First-principles data

r2SCAN predicts that Sr2Fe2Ge2N [C2/m] has an enthalpy of formation of -0.54 eV per atom.
r2SCAN+U gives BaDyFe$_4$O$_7$ [P1] an enthalpy of formation of -2.23 eV per atom.
r2SCAN gives C15 ScIr2 [Fd-3m] an enthalpy of formation of -0.81 eV per atom. When it is measured, the formation enthalpy is -199 kJ/mol (by direct synthesis calorimetry).
r2SCAN+rVV10 predicts that EuGeBr [P-3m1] has an enthalpy of formation of -1.43 eV per atom.
r2SCAN gives Cs$_2$Pd(BrO$_3$)$_6$ [R-3] an enthalpy of formation of -0.15 eV per atom.
r2SCAN+rVV10 predicts that CuScSnS$_3$ [Cmc2$_1$] has an enthalpy of formation of -1.15 eV per atom.
r2SCAN+U predicts that TmMn$_2$O$_6$ [P-31m] has an enthalpy of formation of -2.34 eV per atom.
r2SCAN+rVV10 gives Ag$_2$MoBr$_6$ [R-3] an enthalpy of formation of -0.56 eV per atom.